DFT results

According to vdW-DF-cx, Cd2 P2 Sr1 in P-3m1, no. 164 has a calculated smallest direct gap of 0.839 eV. Experiment gives it a band gap of 1.29 eV (a direct gap, at 298 K, by photoluminescence, on a powder).
According to HSE06, Ba2 Cu1 Ir1 in R3m, no. 160 has a volume of 36 Å³/atom.